Simulation summary

MnFeCo3Pt3 (space group P4mm, no. 99) was studied in PET-OMat-S (machine-learned potential), where its bulk modulus equals 163 GPa. Within MACE-MPA-0+D3(BJ) (machine-learned potential), BaCaSn2O6 (space group P4/mmm, no. 123) is found to have a bulk modulus of 149 GPa. Within CHGNet 0.3.0 (machine-learned potential), Er2Si2O7 (space group C2/m, no. 12) is found to have a bulk modulus of 136 GPa. Within r²SCAN, K2WCl6 (space group Fm-3m) is found to have a bulk modulus of 18 GPa. Within SCAN, Rh (space group Fm-3m) is found to have a bulk modulus of 296 GPa. In experiments on it, the bulk modulus is 270.4 GPa (300 K). CrTiHfN3 (space group P3m1, no. 156) was studied in SevenNet-l3i5 (machine-learned potential), where its bulk modulus equals 195 GPa. GaSe (space group Fm-3m, no. 225) was studied in LDA, where its bulk modulus equals 75 GPa. When GaSe (P-6m2) is measured, the bulk modulus is 35.5 GPa (synchrotron X-ray diffraction in a diamond anvil cell). cubic ZrN was studied in revPBE, where its bulk modulus equals 241 GPa. In experiments on it, the bulk modulus is 249 GPa (cubic rocksalt). Within PET-OMAD-S+D3(BJ) (machine-learned potential), GaBNP (space group P3m1, no. 156) (at 5 GPa) is found to have a bulk modulus of 190 GPa. Within r2SCAN+D3(BJ), MgLiBi (space group F-43m, no. 216) is found to have a bulk modulus of 39 GPa. Within GGA-PBEsol, Y2AlN3 (space group P63mc, no. 186) is found to have a bulk modulus of 130 GPa. Mg (space group Im-3m, no. 229) was studied in PET-MAD-S 1.6 (machine-learned potential), where its bulk modulus equals 37 GPa. Experimentally, Mg (P63/mmc) has a bulk modulus of 34 GPa (polycrystal, 293 K). Within MACE-MPA-0 (machine-learned potential), ScNbO4 (space group Cmmm) is found to have a bulk modulus of 173 GPa. MnFeNiAl (space group F-43m, no. 216) was studied in GGA-PBEsol, where its bulk modulus equals 204 GPa. PdPt3Si4 (space group Pm, no. 6) was studied in PET-OMat-S (machine-learned potential), where its bulk modulus equals 167 GPa. Na3PS2Se2 (space group Cc, no. 9) (Cc order) was studied in MACE-MPA-0 (machine-learned potential), where its bulk modulus equals 21 GPa. CuAuAg6In4 (space group Cm, no. 8) was studied in PET-OMat-S (machine-learned potential), where its bulk modulus equals 73 GPa. YMg (space group Pm-3m) (on the lattice of YZn) was studied in GGA-PBE, where its bulk modulus equals 74 GPa. Within GGA-PBE, Al (space group Fm-3m, no. 225) is found to have a bulk modulus of 78 GPa. As measured, Al (Fm-3m) has a bulk modulus of 70 GPa. Ta3NbC4 (space group Cmmm, no. 65) was studied in PET-OMat-S (machine-learned potential), where its bulk modulus equals 309 GPa. WC-type MoN (space group P-6m2, no. 187) was studied in PET-MAD-S 1.6 (machine-learned potential), where its bulk modulus equals 261 GPa. As measured, MoN (hexagonal delta, P63mc) has a bulk modulus of 335 GPa (powder, synchrotron XRD in diamond-anvil cell). B1 CsF was studied in PET-OMat-S+D3(BJ) (machine-learned potential), where its bulk modulus equals 23 GPa. Experimentally, it has a bulk modulus of 25 GPa (295 K, average of room-temperature measurements in Landolt-Börnstein). Within GGA-PBEsol, AgBeN (space group P21/c) is found to have a bulk modulus of 117 GPa. Ti2PtNiGe2 (space group P-4m2, no. 115) was studied in SevenNet-l3i5+D3(BJ) (machine-learned potential), where its bulk modulus equals 171 GPa. AuGa2 (space group Fm-3m) was studied in CHGNet 0.3.0 (machine-learned potential), where its bulk modulus equals 71 GPa. Within PET-OMat-S (machine-learned potential), Ti3HfCN3 (space group R3m, no. 160) is found to have a bulk modulus of 255 GPa. Within GGA-PBEsol, RbNbSe3 (space group Amm2, no. 38) is found to have a bulk modulus of 34 GPa. cubic perovskite CsCdF3 (space group Pm-3m) was studied in r²SCAN, where its bulk modulus equals 66 GPa. As measured, it has a bulk modulus of 63.31 GPa (cubic perovskite, 298 K, adiabatic, from single-crystal elastic constants, ultrasonic pulse). Within rev-vdW-DF2, GaAlAsSb (space group R3m) is found to have a bulk modulus of 53 GPa. PbZrO2Se (space group P4/mmm) (on the lattice of BaZrO2Se) was studied in MACE-MPA-0 (machine-learned potential), where its bulk modulus equals 90 GPa. cubic diamond (C) was studied in rev-vdW-DF2, where its bulk modulus equals 435 GPa. In experiments on it, the bulk modulus is 450 GPa (diamond). Cu (space group Fm-3m, no. 225) was studied in GGA-PBE, where its bulk modulus equals 142 GPa. Measurements on Cu (Fm-3m) find a bulk modulus of 140 GPa (293 K, soft).